Computed values

* La4Pt2CuAg5 [Fmm2]: PET-OMat-S (machine-learned potential) maximum zone-centre vibrational frequency of the computational cell 179.6 1/cm
* LuLi₂GaS₄ [I4̄]: PBEsol volume 21.8 Å3/atom
* Nb₅As₂P₃ [P6̄m2]: PET-OMat-S (machine-learned potential) heat of formation -0.86 eV per atom
* ZnAl2SiN4 [Pm]: HSE06 lowest zone-centre optic mode frequency (negative when imaginary) 162.4 1/cm
* Co2ZrGe2 [I4/mmm]: HSE06 bulk modulus B_0 183 GPa
* Zr₆Zn₂P [P6̄2m]: PET-MAD-S 1.6 (machine-learned potential) lowest zone-centre optic mode frequency (negative when imaginary) 75.43 1/cm
* ThCr2Si2-type LaNi₂As₂: r2SCAN average DOS within approximately ±0.2 eV of the Fermi level 0.495 states/eV per atom
* Ag7Si [Fm-3m]: PBEsol heat of formation 0.06 eV per atom
* Hf₂TiPt₉ [P3̄m1], -1.5% isotropic strain within the (0001) plane: r2SCAN+rVV10 average DOS within approximately ±0.4 eV of the Fermi level 0.403 states/eV per atom, E_strain 11.89 meV per atom, mean in-plane stress σ_∥ (positive = tensile) -8.421 GPa
* ScInAu₂O₆ [P2/m]: evGW0@r2SCAN theoretical electronic band gap 2.41 eV
* Cu₂CdGeS₂Se₂ [Fmm2], -3.6% biaxial strain in (001), no Poisson relaxation: HSE06 (remark: without LO-TO splitting) highest optical phonon frequency at Γ 395 1/cm
* KAgZn₃S₄ [Cm]: LDA (remark: doubtful) direction-averaged hole mass m_h (harmonic mean) 0.643 m0
* BaCaSbBr [R3̄m]: TPSS (remark: doubtful) direction-averaged hole mass m_h (harmonic mean) 1.744 m0
* CaMgS₂ [P4/mmm]: WC direction-averaged hole mass m_h (harmonic mean) 0.446 m0
* Pd₂Si [Fm3̄m]: r2SCAN average DOS within approximately ±0.2 eV of the Fermi level 0.561 states/eV per atom, Fermi-surface average of v_F 5.945 10⁵ m/s, orientationally averaged unscreened plasma frequency 6.968 eV, ⟨ρλ⟩ (orientational average) 8.018 10⁻¹⁶ Ω m², total-energy difference E − E_P6̄2m 65.53 meV per atom [measured: Pd2Si (P-62m): plasma energy = 2.8 eV (Drude fit to optical constants)]
* NaSr₂LaSe₄ [P2/m]: HSE06 mean Se-site bond distance (CN = 6) 3.092 Å